When 1T-SnSSe (biaxially strained by -1.5% in the (0001) plane) is calculated with PBE+D3(BJ), the cell volume per atom is 23.6 Å³/atom.

When cubic Co₃O₄ (biaxially strained by +1.5% in the (001) plane) is calculated with DFT (PBE) (remark: doubtful), the cell volume per atom is 9.3 Å³/atom. Experiment gives unstrained Co3O4 (Fd-3m) a volume of 9.43 Å³/atom (301 K, diffraction).